Calculated properties

MACE-MPA-0 (machine-learned potential) gives L10 CuNi a cell volume per atom of 11.5 Å³/atom.

PET-OMat-S (machine-learned potential) gives Ta4Cr3WN8 [P-6m2] a cell volume per atom of 10.0 Å³/atom.

Measurements on Cd2As2O7 (C2/m) find a volume of 13.55 Å³/atom (293 K, diffraction). PBE predicts that thortveitite-type Cd2As2O7 has a cell volume per atom of 14.4 Å³/atom.

PBE+D3 predicts that SiGeAs2O [P21] has a cell volume per atom of 20.8 Å³/atom.

PBE gives MgMn6Al2GaAs3 [P-6m2] a cell volume per atom of 14.4 Å³/atom.

Experimentally, Mn3Sn (P63/mmc) has a volume of 15.77 Å³/atom (diffraction). PBE gives Mn3Sn [P6_3/mmc] a cell volume per atom of 13.8 Å³/atom.

LDA predicts that K2ClBr [R-3m] has a cell volume per atom of 30.2 Å³/atom.

PET-OMAD-S+D3(BJ) (machine-learned potential) gives WMoS2Se2 [Cm] a cell volume per atom of 17.5 Å³/atom.

PET-OMat-S (machine-learned potential) predicts that Hf3ZrN4 [R-3m] has a cell volume per atom of 11.8 Å³/atom.

vdW-DF-C09 predicts that AlBP2 [P-4m2] has a cell volume per atom of 16.1 Å³/atom.

PET-OMat-S (machine-learned potential) predicts that NiCo2SiGe [P-6m2] has a cell volume per atom of 12.4 Å³/atom.

PBE gives HfZrGe2 [Pmmn] a cell volume per atom of 19.2 Å³/atom.

Experiment gives LiAlO2 (P41212) a volume of 10.52 Å³/atom (diffraction). PET-MAD-S 1.6 (machine-learned potential) predicts that LiAlO2 [P4_12_12] has a cell volume per atom of 10.4 Å³/atom.

r²SCAN+D3(BJ)-ATM predicts that gamma-Ge3N4 [Fd-3m] has a cell volume per atom of 9.8 Å³/atom.

MACE-MPA-0 (machine-learned potential) predicts that Ti2MoWC2N2 [Pm] has a cell volume per atom of 10.1 Å³/atom.

r2SCAN gives spinel CdAl2O4 [Fd-3m] a cell volume per atom of 10.5 Å³/atom.

PBE+rVV10L predicts that HfZr3C4 [Pm-3m] has a cell volume per atom of 12.9 Å³/atom.

rVV10 gives Nb2S5 [Pmmn] a cell volume per atom of 28.2 Å³/atom.

MACE-MPA-0+D3(BJ) (machine-learned potential) predicts that In3Ga9Te2SeS9 [P31m] has a cell volume per atom of 24.9 Å³/atom.

PBE gives Y2Sc3AlIn2N8 [Pmm2] a cell volume per atom of 12.4 Å³/atom.

MACE-MPA-0 (machine-learned potential) predicts that Ag2Cu2Al [R3m] has a cell volume per atom of 15.2 Å³/atom.

r2SCAN gives In4GaSb5 [Imm2] a cell volume per atom of 33.9 Å³/atom.

SevenNet-l3i5 (machine-learned potential) gives MgInAlO4 [R3m] a cell volume per atom of 11.5 Å³/atom.

Measurements on Cu3VS4 (P-43m) find a volume of 19.59 Å³/atom (diffraction). LDA gives sulvanite Cu3VS4 [P-43m] a cell volume per atom of 18.1 Å³/atom.

PET-MAD-S 1.6 (machine-learned potential) predicts that YTh3N4 [Pm-3m] has a cell volume per atom of 16.4 Å³/atom.

MACE-MPA-0 (machine-learned potential) gives MgCd2ZnTe4 [I-4] a cell volume per atom of 34.4 Å³/atom.

In experiments on TiN (Fm-3m), the volume is 9.51 Å³/atom (diffraction). PBE gives rocksalt TiN a cell volume per atom of 9.6 Å³/atom.

In experiments on SnO2 (P42/mnm), the volume is 11.91 Å³/atom (diffraction). LDA predicts that alpha-PbO2-type SnO2 [Pbcn] has a cell volume per atom of 11.5 Å³/atom.

Stillinger-Weber (force field) gives Cd3ZnS2Se2 [Pmm2] a cell volume per atom of 24.9 Å³/atom.

In the lab, BaSe (Fm-3m) shows a volume of 35.94 Å³/atom (diffraction). SevenNet-l3i5 (machine-learned potential) gives rocksalt BaSe [Fm-3m] a cell volume per atom of 37.4 Å³/atom.

PBEsol predicts that AgGaSeS [I212121] has a cell volume per atom of 22.5 Å³/atom.

As measured, BiVO4 (I41/amd) has a volume of 14.63 Å³/atom (diffraction). AM05 gives dreyerite (BiVO4) a cell volume per atom of 14.4 Å³/atom.